{"compound": "ordered In₀.₂₅Al₀.₇₅Sb", "space_group": "Pmm2, #25", "method": "PET-MAD-S 1.6 (machine-learned potential)", "ΔH_f [eV atom⁻¹]": 0.05}
{"compound": "TaRuBa₂O₆", "space_group": "P4/mmm, #123", "method": "RPBE", "remark": "doubtful: it includes the strain energy of another functional's geometry", "ΔH_f [eV atom⁻¹]": -2.20}
{"compound": "MnSn", "space_group": "P213", "method": "PET-OMat-S (machine-learned potential)", "ΔH_f [eV atom⁻¹]": 0.15}
{"compound": "Mo₃TiSe₄Te₄", "space_group": "P3m1, #156", "method": "PBE+D3(BJ)", "ΔH_f [eV atom⁻¹]": -0.54}
{"compound": "Mg3Cd4SeTe6", "space_group": "Cm", "method": "LAK", "remark": "doubtful: it includes the strain energy of another functional's geometry", "ΔH_f [eV atom⁻¹]": -0.78}
{"compound": "CoPt", "space_group": "Pm-3m", "experiment": "CoPt (P4/mmm): formation enthalpy -26.8 kJ/mol (ordered)", "method": "DFT-LDA", "ΔH_f [eV atom⁻¹]": 0.15}
{"compound": "InB2N3", "space_group": "C2/m", "method": "PET-OMAD-S (machine-learned potential)", "remark": "doubtful: it includes the strain energy of another functional's geometry", "ΔH_f [eV atom⁻¹]": -0.45}
{"compound": "ordered Ge₀.₈₇₅Sn₀.₁₂₅", "space_group": "P3m1, #156", "method": "r²SCAN", "remark": "doubtful: it includes the strain energy of another functional's geometry", "ΔH_f [eV atom⁻¹]": 0.04}
{"compound": "AlInTi₆C₂", "space_group": "P4/mmm, #123", "method": "GGA-PBE", "ΔH_f [eV atom⁻¹]": -0.60}
{"compound": "Pt₂TiSeTe₅", "space_group": "P3m1, #156", "method": "MACE-MPA-0 (machine-learned potential)", "remark": "doubtful: it includes the strain energy of another functional's geometry", "ΔH_f [eV atom⁻¹]": -0.53}
{"compound": "GaInPAs", "space_group": "R3m, #160", "method": "PBE+D3(BJ)", "ΔH_f [eV atom⁻¹]": -0.25}
{"compound": "ScGaAl2O6", "space_group": "R3", "method": "r²SCAN", "ΔH_f [eV atom⁻¹]": -3.14}
{"compound": "VWS₄", "space_group": "P6̄m2, #187", "method": "MACE-MPA-0 (machine-learned potential)", "remark": "doubtful: it includes the strain energy of another functional's geometry", "ΔH_f [eV atom⁻¹]": -0.80}
{"compound": "berlinite AlPO4", "space_group": "P3121", "experiment": "formation enthalpy -1734 kJ/mol, or -2.995 eV/atom (298.15 K, HF solution calorimetry of Juza et al.)", "method": "GGA-PBEsol", "remark": "doubtful: it includes the strain energy of another functional's geometry", "ΔH_f [eV atom⁻¹]": -2.72}
{"compound": "Sn₂PbSrO₆", "space_group": "Amm2, #38", "method": "GGA-PBEsol", "ΔH_f [eV atom⁻¹]": -1.95}
{"compound": "NbBiTe₄", "space_group": "P6̄m2, #187", "method": "rev-vdW-DF2", "ΔH_f [eV atom⁻¹]": -0.13}
{"compound": "ordered LiCl₀.₅I₀.₅", "space_group": "Amm2, #38", "method": "rev-vdW-DF2", "ΔH_f [eV atom⁻¹]": -1.63}
{"compound": "Li₅Ca", "space_group": "P6/mmm, #191", "method": "GGA-PBEsol", "ΔH_f [eV atom⁻¹]": 0.02}
{"compound": "AlTi₃N₄", "space_group": "R3̄m, #166", "method": "MACE-MPA-0 (machine-learned potential)", "ΔH_f [eV atom⁻¹]": -1.60}
{"compound": "PtZrGe", "space_group": "F4̄3m, #216", "method": "r²SCAN", "ΔH_f [eV atom⁻¹]": -1.13}
{"compound": "TaNbN2", "space_group": "P3m1", "method": "PET-OMAD-S (machine-learned potential)", "ΔH_f [eV atom⁻¹]": -0.89}
{"compound": "CaP₂Cr₂O₈", "space_group": "R3̄, #148", "method": "PBE+U", "ΔH_f [eV atom⁻¹]": -2.55}
{"compound": "BiRuO3", "space_group": "R3c", "method": "DFT-LDA", "ΔH_f [eV atom⁻¹]": -1.41}
{"compound": "AlPb2TaO6", "space_group": "Pmm2", "method": "r²SCAN", "ΔH_f [eV atom⁻¹]": -2.42}
{"compound": "NiLiP", "space_group": "P4/nmm, #129", "method": "GGA-PBE", "ΔH_f [eV atom⁻¹]": -0.62}
{"compound": "AlGaNa₂O₄", "space_group": "Pc, #7", "method": "SevenNet-0 (machine-learned potential)", "ΔH_f [eV atom⁻¹]": -2.26}
{"compound": "ordered WSe₁.₂₅Te₀.₇₅", "space_group": "Pm, #6", "method": "rev-vdW-DF2", "ΔH_f [eV atom⁻¹]": -0.35}
{"compound": "YAuCs₂I₆", "space_group": "P4/mmm, #123", "method": "r²SCAN", "ΔH_f [eV atom⁻¹]": -1.46}
{"compound": "CdPb₃SSe₃", "space_group": "R3m, #160", "method": "GGA-PBE", "remark": "doubtful: it includes the strain energy of another functional's geometry", "ΔH_f [eV atom⁻¹]": -0.52}
{"compound": "Ir2PdNiGe4", "space_group": "Pm", "method": "PET-OMat-S (machine-learned potential)", "ΔH_f [eV atom⁻¹]": -0.34}
{"compound": "W2Mo2Se3Te5", "space_group": "Pm", "method": "optB88-vdW", "remark": "doubtful: it includes the strain energy of another functional's geometry", "ΔH_f [eV atom⁻¹]": -0.24}
{"compound": "ZnMgAsI", "space_group": "P3m1, #156", "method": "r²SCAN+D3(BJ)", "remark": "doubtful: it includes the strain energy of another functional's geometry", "ΔH_f [eV atom⁻¹]": -0.66}